DFT results

[vdW-DF-cx] WMn (Cmmm): calculated bandgap energy = 0.0 eV
[GGA-PBE] Ti2TaVC4 (C2/m), -4.5% biaxial strain in the (001) plane: calculated bandgap energy = 0.0 eV
[mBJ] Al3SbAs2 (P3m1): calculated bandgap energy = 1.3 eV
[GGA-PBEsol] SnGeTe2 (Pmn21), at 4 GPa: calculated bandgap energy = 0.0 eV
[GGA-PBEsol] MgGeN2 (P3m1) (remark: doubtful: the gap is so narrow that the bands may be crossed or inverted): calculated bandgap energy = 0.1 eV; vs experiment: MgGeN2 (Pna21): band gap = 4.28 eV (film, optical transmittance)
[GGA-PBEsol] InBi (P63/mmc): calculated bandgap energy = 0.0 eV
[LDA] Na3SbAs2Cl2 (Fmm2), under 1.5 GPa: calculated bandgap energy = 0.0 eV
[LDA] In4Sb2AsP (P-42m): calculated bandgap energy = 0.0 eV
[r²SCAN] InAgTe2 (R-3m): calculated bandgap energy = 0.0 eV; vs experiment: InAgTe2 (I-42d): band gap = 1.04 eV
[r2SCAN+rVV10] CuGe2ZrO5 (P3m1): calculated bandgap energy = 0.0 eV
[GGA-PBEsol] Mo2WAl (P2/m), (100) in-plane biaxial strain of -0.8%: calculated bandgap energy = 0.0 eV
[HSE06@PBE] ordered SnS1.25Se0.75, ultrathin sheet, ε_biax = +4.8% in plane: calculated bandgap energy = 1.9 eV
[HSE06@PBE] Sn2SeTe (C2/m): calculated bandgap energy = 0.5 eV
[HSE] LiAg2Cl2Br (P3m1): calculated bandgap energy = 3.2 eV
[LAK] NiTiSi4 (R-3m): calculated bandgap energy = 0.0 eV
[GGA-PBE] SnFe2BaO6 (P4/mmm): calculated bandgap energy = 0.0 eV